First-principles data

PET-OMat-S (machine-learned potential) gives fluorite calcium difluoride a volume per atom of 14.0 Å³/atom. As measured, CaF2 (Fm-3m) has a volume of 13.59 Å³/atom (298 K, diffraction).

PBE gives ordered Cd0.5Zn0.5O [R-3m, no. 166] a volume per atom of 11.7 Å³/atom.

MACE-MPA-0+D3(BJ) (machine-learned potential) predicts that ordered In0.75Ga0.25P0.75As0.25 [R3m, no. 160] (-1% (0001) biaxial strain) has a volume per atom of 24.8 Å³/atom.

r2SCAN predicts that TaK2SbO6 [Fm-3m, no. 225] has a volume per atom of 12.5 Å³/atom.

PBE gives MoH [P4_2/mmc, no. 131] a volume per atom of 9.5 Å³/atom.

r2SCAN predicts that Nb3Ti3C4 [P3m1, no. 156] has a volume per atom of 12.8 Å³/atom.

MACE-MPA-0 (machine-learned potential) gives PtCuAl4 [I422] a volume per atom of 15.6 Å³/atom.

SevenNet-l3i5+D3(BJ) (machine-learned potential) gives ordered Mg0.8Hg0.2O [Immm, no. 71] a volume per atom of 10.6 Å³/atom.

MACE-MPA-0 (machine-learned potential) gives Ni2PdFe [R3m, no. 160] (uniaxial strain ∥ [0001]: -3%) a volume per atom of 12.4 Å³/atom.

LDA predicts that Ge2ZrSnO6 [P4/mmm, no. 123] (external pressure of 8 GPa) has a volume per atom of 12.5 Å³/atom.

r2SCAN predicts that ordered Sn0.25Si0.25Ge0.5 [P3m1, no. 156] (uniaxial strain ∥ [11-20]: -1.2%) has a volume per atom of 24.8 Å³/atom.

PBE predicts that SiGe [Ama2] (-1% uniaxial strain along [010]) has a volume per atom of 22.4 Å³/atom.

EAM (force field) gives L12 PdNi3 [Pm-3m, no. 221] a volume per atom of 12.0 Å³/atom.

PBEsol predicts that BiInAg4 [P-6m2, no. 187] has a volume per atom of 20.2 Å³/atom.

r2SCAN predicts that PbSiO4 [F-43m] has a volume per atom of 24.4 Å³/atom.

GFN1-xTB (tight binding) gives ordered InP0.5As0.5 [R3m, no. 160] (-1.2% (11-20) biaxial strain) a volume per atom of 26.9 Å³/atom.

PET-OMat-S (machine-learned potential) gives hexagonal Pd2Ge [P-62m] (+3% biaxial strain in the (10-10) plane) a volume per atom of 15.7 Å³/atom.

MACE-MPA-0 (machine-learned potential) predicts that NaCl-type caesium bromide has a volume per atom of 49.4 Å³/atom.

PET-OMat-S (machine-learned potential) gives SrSi2Ge [P4/mmm, no. 123] (external pressure of 0.5 GPa) a volume per atom of 20.6 Å³/atom.

PET-OMat-S (machine-learned potential) gives disodium selenate [Fddd, no. 70] a volume per atom of 14.6 Å³/atom. As measured, Na2SeO4 (Fddd) has a volume of 13.94 Å³/atom (diffraction).

r2SCAN gives Ta3VN4O4 [Cm] a volume per atom of 13.0 Å³/atom.

PBE predicts that NiRb2Te2 [Immm, no. 71] has a volume per atom of 34.9 Å³/atom.

PBE predicts that V2Rh3Pd3 [P63/mmc] has a volume per atom of 14.2 Å³/atom.

LDA gives AlGeSiO6 [P2, no. 3] (-0.8% (001) biaxial strain) a volume per atom of 15.7 Å³/atom.